First-principles data

PBE run on inverse spinel magnesium orthostannate (Imma, no. 74) finished: volume = 12.0 Å³ per atom
PBEsol run on trigonal Ba3ZrPb2O9 (P-3m1, no. 164), using the Ba3ZrTi2O9 cell parameters finished: mean distance to the nearest neighbour = 2.172 Å, mean distance from the Pb site to its 6 nearest neighbours = 2.038 Å
PBEsol run on trigonal TiSiC2 (P3m1, no. 156) finished: shear modulus (Hill average) = 80.56 GPa, Young's modulus (Hill average) = 211.9 GPa, elastic constant C11 = 345.3 GPa, elastic constant C12 = 112.8 GPa, elastic constant C13 = 111.6 GPa
LDA run on rhombohedral sodium metaphosphate (R3m, no. 160) (remark: doubtful: it includes the strain energy of another functional's geometry) finished: formation energy = -2.16 eV per atom; vs expt.: (NaPO3)3 (Pnma): formation enthalpy = -873 kcal/mol (298 K)
PBE run on rhombohedral ordered In0.25Ga0.5Al0.25Sb (R3m, no. 160), +2% (11-20) biaxial strain finished: strain normal to the (11-20) plane = -1.123 %
PET-MAD-S 1.6+D3(BJ) (machine-learned potential) run on tetragonal ordered SrZr0.5Ti0.5O3 (I4/m, no. 87), ε_[110] = -0.75%, uniaxial finished: energy relative to the unstrained cell = 0.613 meV/atom, uniaxial stress, positive in tension = -2.032 GPa
PET-OMAD-S (machine-learned potential) run on BaHfIr6Si4 (P6/mmm) finished: volume = 16.2 Å³ per atom
PBE+D3(BJ) run on ZnPb4Se4S4 (R3m) (remark: doubtful: it includes the strain energy of another functional's geometry) finished: formation energy = -0.19 eV per atom
MACE-MPA-0 (machine-learned potential) run on triclinic CaCd2ZnO4 (P1, no. 1) finished: volume = 15.9 Å³ per atom
PBE+D3(BJ) run on hexagonal NaMgP (P6_3mc, no. 186) finished: volume = 23.6 Å³ per atom
PBEsol run on rhombohedral V2WTa2C5 (R-3m, no. 166) finished: theoretical band gap = 0.00 eV
MACE-MPA-0 (machine-learned potential) run on monoclinic Y2TaNO8 (Cm, no. 8) (remark: without LO-TO splitting) finished: highest zone-center phonon = 1582 cm⁻¹
PW91 run on cubic TiTaRu2 (Fm-3m, no. 225) finished: mean Fermi velocity = 3.534 10⁵ m/s
PBEsol run on RuMoCN (P-6m2), at 6 GPa finished: density of states within about 0.2 eV of the Fermi level = 0.667 states/eV per atom
PBEsol run on monoclinic InGaAl4N6 (Cm, no. 8), ε_[010] = -1.5%, uniaxial (remark: doubtful) finished: hole mass (harmonic mean over directions) = 0.818 m_e
PBEsol run on PbSrHf2O6 (P-6m2), on the lattice of PbSrPt2O6 (remark: doubtful) finished: electron effective mass = 0.44 electron masses
LDA run on Cd2ZnCl6, two-dimensional crystal, biaxially strained in plane by +2.4% finished: lowest optical phonon at the zone centre (negative if imaginary) = 44.62 cm⁻¹
r²SCAN run on monoclinic IrCu5 (C2/m, no. 12), using the NiCu5 cell parameters finished: density of states within about 0.2 eV of the Fermi level = 0.496 states/eV per atom
PBEsol run on tetragonal KScTi2O6 (I-42m, no. 121), P = 3 GPa finished: lattice constant a = 5.254 Å, lattice constant c = 7.775 Å, density = 4.267 g/cm³, mean distance to the nearest neighbour = 2.031 Å, shortest distance from O to its first shell of neighbours = 1.944 Å, longest distance from O to its first shell of neighbours = 2.125 Å
rev-vdW-DF2 run on monoclinic Pb3GeO4 (Cm, no. 8), P = 3 GPa finished: volume = 16.7 Å³ per atom
optB88-vdW run on NbMoS4 (P-6m2), at 0.5 GPa finished: volume = 18.9 Å³ per atom
PET-OMat-S (machine-learned potential) run on Fe2Mo (P63/mmc), +1% biaxial strain in the (10-10) plane finished: energy relative to the unstrained cell = 2.483 meV/atom, mean in-plane stress, positive in tension = 3.204 GPa
PBE run on tetragonal InPS4 (I-4, no. 82), P = 4 GPa finished: lattice constant a = 5.463 Å, lattice constant c = 8.981 Å, density = 3.396 g/cm³, mean distance to the nearest neighbour = 2.119 Å, shortest distance from P to its first shell of neighbours = 2.046 Å, longest distance from P to its first shell of neighbours = 2.046 Å; vs expt.: InPS4 (I-4) at ambient pressure: a = 5.6, c = 9.02 Å (structure determination); InPS4 (tetragonal, I-4) at ambient pressure: density = 3.16 g/cm³
rigid-ion Morse (force field) run on MgZn2O3 (P3m1), +1.5% biaxial strain in the (10-10) plane, other dimensions held finished: energy relative to the unstrained cell = 4.677 meV/atom, mean in-plane stress, positive in tension = 4.093 GPa
PBE run on Sb3ScSe2Te4, two-dimensional crystal, using the Sb3GaSe2Te4 cell parameters (remark: doubtful) finished: electron effective mass = 0.15 electron masses
PBEsol run on NbSeTe, sheet, on the lattice of ReSeTe finished: theoretical band gap = 0.00 eV
PBEsol run on rhombohedral ordered In0.4Al0.6As0.8Sb0.2 (R3m, no. 160), ε_[11-20] = +1.6%, uniaxial finished: mean transverse strain = -0.431 %
optB88-vdW run on orthorhombic ordered W0.25Mo0.75Te2 (Imm2, no. 44) finished: volume = 27.3 Å³ per atom
PET-MAD-S 1.6 (machine-learned potential) run on rhombohedral LiBiSe2 (R-3m, no. 166) finished: lowest optical phonon at the zone centre (negative if imaginary) = 55.26 cm⁻¹
PBE run on tetragonal Ba2ZrRuO6 (P4/mmm, no. 123) finished: formation energy = -2.51 eV per atom
PBEsol run on tetragonal TlAlSb2 (P-4m2, no. 115), using the InAlSb2 cell parameters finished: shear modulus (Hill average) = 19.86 GPa, Young's modulus (Hill average) = 52.57 GPa, elastic constant C11 = 79.37 GPa, elastic constant C12 = 31.38 GPa, elastic constant C13 = 40.47 GPa, elastic constant C33 = 64.45 GPa
HSE06@PBE run on trigonal ordered Ga0.25Al0.75N (P3m1, no. 156), -0.5% (0001) biaxial strain finished: theoretical smallest direct gap = 4.736 eV; vs expt.: Ga0.25Al0.75N (alloy, wurtzite, P63mc): band gap = 5.25 eV (film, 300 K, deep-UV photoluminescence)